Formula; Symmetry; System; Theory; Remark; Result; lab value
α-TiCl3; #148; -; PBE+D3(BJ); -; "density of states within about 0.2 eV of the Fermi level 0.666 states/eV per atom; spin polarisation near the Fermi level 99.98 %; largest spin moment on one atom 0.757 μB"; -
CuO; -; film, in (101) orientation,, ~8 Å thick, outermost O replaced by Se; DFT-PBEsol; doubtful: the cells may be in different spin or electronic states, so their differences needn't come from the stated change; "density of states within about 0.2 eV of the Fermi level 0.445 states/eV per atom; spin polarisation near the Fermi level 5.59 %; largest spin moment on one atom 0.295 μB"; -
Fe2CoPt; #63; (001) surface, 6.1 Å thick film; DFT-PBEsol; -; "density of states within about 0.2 eV of the Fermi level 0.919 states/eV per atom; spin polarisation near the Fermi level -59.08 %; largest spin moment on one atom 3.048 μB"; -
Hf3ZrN4; #44; (100) surface, 7.9 Å thick film; DFT-PBE; -; density of states within about 0.2 eV of the Fermi level 0.575 states/eV per atom; -
NiCuZn2; P4/mmm; -; DFT-PBEsol; -; "density of states within about 0.2 eV of the Fermi level 0.416 states/eV per atom; mean Fermi velocity 6.775 10⁵ m/s"; -
Nb2AsP; #44; -; optB88-vdW; -; density of states within about 0.2 eV of the Fermi level 0.173 states/eV per atom; -
MgIn; -; film, in (110) orientation,, slab thickness ca. 9 Å, Miller indices {100} in the underlying cubic lattice, Ag substitution at the outermost In positions; DFT-PBEsol; -; density of states within about 0.2 eV of the Fermi level 0.381 states/eV per atom; -
Ni2B; #140; (101) surface, 8.0 Å thick film; vdW-DF-cx; -; density of states within about 0.2 eV of the Fermi level 0.611 states/eV per atom; -
Co; Fm-3m; -; PW91; -; "density of states within about 0.2 eV of the Fermi level 1.181 states/eV per atom; mean Fermi velocity 3.707 10⁵ m/s; spin polarisation near the Fermi level -73.69 %; largest spin moment on one atom 1.690 μB"; Co (cubic close-packed (fcc), nanocrystalline, Fm-3m): ordered moment = 1.8 μB (film, 21.6 nm, for Co, 300 K, SQUID magnetometry)
VCl3; #148; -; revPBE; -; "density of states within about 0.2 eV of the Fermi level 0.963 states/eV per atom; spin polarisation near the Fermi level 100 %; largest spin moment on one atom 1.820 μB"; -
MoRu; #187; (11-20) surface, 6.9 Å thick film; DFT-r2SCAN; -; density of states within about 0.2 eV of the Fermi level 1.136 states/eV per atom; -
CrMoCN; #156; (11-20) surface, 4.2 Å thick film; DFT-r2SCAN; doubtful; density of states within about 0.2 eV of the Fermi level 0.594 states/eV per atom; -